DFT results

GeO₈Ti₃ in No. 12 was studied in r2SCAN, where its B0 equals 239 GPa.
Within MACE-MPA-0 (machine-learned potential), CsNaI2 in P-3m1 is found to have a B0 of 11 GPa.
Within PET-OMat-S (machine-learned potential), HfNbAlC in P-3m1 is found to have an average volume per atom of 15.8 Å^3/atom.
NbO₈Ta₃ in No. 123 was studied in MACE-MPA-0 (machine-learned potential), where its average volume per atom equals 10.6 Å^3/atom.
Within HSE06@PBE, Mg₂O₃Zn in No. 156 (P3m1 ordering, 17% unlike pairs) is found to have a calculated Eg of 3.69 eV.
Within LAK, CHfMoN in No. 156 is found to have a N(E) within ~0.2 eV of EF of 0.362 states/eV per atom and a ⟨vF⟩ of 3.557 10⁵ m/s.
Within PBE, Mn₂O₄Sr in No. 15 is found to have a ρ of 4.595 g/cm³, a mean nearest-neighbour distance of 1.978 Å, a unit-cell parameter a of 6.889 Å, a lattice parameter b of 9.232 Å, a cell parameter along the c axis of 6.868 Å and a ∠(a, c) of the conventional cell of 120.1 deg.
O3-CrKS₂ ((10-11)-layered antiferromagnetic order) was studied in PBE, where its max. atomic spin moment ms equals 2.832 μB and its energy referenced to the state obtained from a ferromagnetic (FM) initial guess equals 40.06 meV per Cr atom. Experimentally, CrKS2 (R-3m) has an ordered moment of 3.04 μB (powder, for Cr, neutron diffraction).